crystal	space group	case	experiment	theory	remark	result
ScHfPb	P4/nmm, #129	-	-	HSE06	-	density of states within about 0.2 eV of the Fermi level 0.330 states/eV per atom
CuZnS₂O₈	C2/m, #12	+1.5% equibiaxial strain in (001)	-	r2SCAN	-	net moment 0.08 μB/atom
selenious anhydride (SeO₂)	P4₂/mbc, #135	+6.75% shear deformation between [110] and [001]	unstrained SeO2 (P42/mbc): refractive index = 1.76 (at 589 nm)	MGGAC	-	onset of strong absorption (10 per μm) 4.746 eV; reflectance at 589 nm 11.93 %; refractive index at 589 nm 2.055; extinction coefficient at 589 nm 0.000; refractive index at 193 nm 2.001; extinction coefficient at 193 nm 1.370
WRuCo₄	F4̄3m, #216	-	-	HSE06	-	net moment 1.32 μB/atom
Y₂Sn	P4/nmm, #129	-	-	PET-MAD-S 1.6 (machine-learned potential)	-	shear modulus (Hill average) 34.47 GPa; Young's modulus (Hill average) 85.89 GPa; elastic constant C11 91.18 GPa; elastic constant C12 39.51 GPa; elastic constant C13 28.71 GPa; elastic constant C33 134.5 GPa
TiNbSi₂As₂	P4mm, #99	-	-	HSEsol	-	density of states within about 0.2 eV of the Fermi level 0.242 states/eV per atom; shear modulus (Hill average) 118.5 GPa; Young's modulus (Hill average) 286.9 GPa; elastic constant C11 312.9 GPa; elastic constant C12 95.09 GPa; elastic constant C13 79.50 GPa
SrBi₂O₆	P3̄1m, #162	+2% strain applied along the [112̄0] axis	unstrained SrBi2O6 (P-31m): volume = 15.77 Å³/atom (diffraction)	MACE-MPA-0+D3(BJ) (machine-learned potential)	-	volume 16.4 Å³/atom
Ba₄Zr₃Se₁₀	I4/mmm, #139	-	-	HSE06	-	calculated band gap 0.67 eV
Zr₃NiO	Cmcm, #63	-1% equibiaxial strain in (001)	-	PET-MAD-S 1.6 (machine-learned potential)	-	energy relative to the unstrained cell 2.675 meV/atom; mean in-plane stress, positive in tension -2.685 GPa
PbAg₂GeS₃Se	P2₁, #4	-	-	HSE06	-	calculated band gap 1.84 eV
PbBeSTe	I4̄m2, #119	-	-	r2SCAN	-	volume 25.2 Å³/atom
K₂PdS₂	Cmc2₁, #36	-	-	r2SCAN	-	volume 24.9 Å³/atom
CdIn4Se7	C2/c	-	-	r2SCAN	-	density 5.032 g/cm³; mean distance to the nearest neighbour 2.589 Å; lattice constant a 17.27 Å; lattice constant b 11.78 Å; lattice constant c 7.463 Å; β of the conventional cell 102.2 °
NbRuFeIn	F-43m	-	-	PET-OMat-S (machine-learned potential)	-	bulk modulus 194 GPa
ordered Mg₀.₇₅Cd₀.₂₅F₂	Cmmm, #65	+1.5% equibiaxial strain in (100)	-	PBEsol	-	energy relative to the unstrained cell 2.829 meV/atom; mean in-plane stress, positive in tension 3.010 GPa
ordered W₀.₆Mo₀.₄	Fmmm, #69	-0.75% strain applied along the [001] axis	-	PBEsol	-	density of states within about 0.2 eV of the Fermi level 0.526 states/eV per atom; uniaxial stress, positive in tension -2.821 GPa
WCo₃Si₅	I4̄m2, #119	-	-	MS-B86bl	-	density of states within about 0.2 eV of the Fermi level 0.272 states/eV per atom
ordered Zr₀.₅Ti₀.₅Si	Pmm2, #25	-	-	SCAN	-	density of states within about 0.4 eV of the Fermi level 0.509 states/eV per atom
Hf₂ZrSnO₈	I4̄2m, #121	-	-	r2SCAN	-	volume 11.2 Å³/atom
NbMoO₅	P4/nmm, #129	-	-	r2SCAN	-	density of states within about 0.4 eV of the Fermi level 0.316 states/eV per atom
Ta2SnTe6	C2/m	-	-	rMS-RPBEl	doubtful: it includes the strain energy of another functional's geometry	energy of formation -0.25 eV/atom
WAlO₄	C2/m, #12	+3% biaxial (100) strain at constant perpendicular cell length	-	r2SCAN-L	-	calculated smallest direct gap 1.295 eV
Ca₂LaIn₉	I4/mmm, #139	I4/mmm ordering, 67% unlike pairs	-	r2SCAN+SOC	doubtful: it includes the strain energy of another functional's geometry	energy relative to the P4/mmm order 4.206 meV/atom
LiNi₅	P6̄2m, #189	-	-	PBEsol+SOC	-	calculated band gap 0.00 eV
Ag₅Al₂	I4/mmm, #139	-	-	r2SCAN+SOC	-	calculated band gap 0.00 eV
Sb₄As₂TeS₃	Cm, #8	-	-	HSE06+D3	-	shortest distance from Sb to its first shell of neighbours 2.416 Å; longest distance from Sb to its first shell of neighbours 2.816 Å
AgCo4	I4/m	on the lattice of IrCo4	-	LDA	-	net moment 1.28 μB/atom
HfVSn2S8	P3m1	+1% biaxial strain in the (0001) plane, other dimensions held	-	r2SCAN+D3(BJ)	-	density of states within about 0.4 eV of the Fermi level 0.231 states/eV per atom; spin polarisation near the Fermi level 87.40 %; largest spin moment on one atom 1.378 μB; energy relative to the unstrained cell 1.755 meV/atom; mean in-plane stress, positive in tension 1.416 GPa
BaSbAs	P2₁/m, #11	-0.5% strain applied along the [001] axis	-	r2SCAN	-	volume 32.8 Å³/atom
NbV₂Ge₆	C222, #21	-1.5% equibiaxial strain in (010)	-	r2SCAN	-	density of states within about 0.2 eV of the Fermi level 0.499 states/eV per atom; energy relative to the unstrained cell 8.365 meV/atom; mean in-plane stress, positive in tension -5.908 GPa
PuIr₂Si₂	P4/nmm, #129	+1.5% strain applied along the [110] axis	-	PBEsol	not the ground state	density of states within about 0.2 eV of the Fermi level 2.124 states/eV per atom; spin polarisation near the Fermi level 76.91 %; largest spin moment on one atom 4.766 μB; energy relative to the unstrained cell 2.102 meV/atom; uniaxial stress, positive in tension 2.628 GPa
Mn₃Fe₃PtCo	P4mm, #99	-	-	r2SCAN	-	volume 13.4 Å³/atom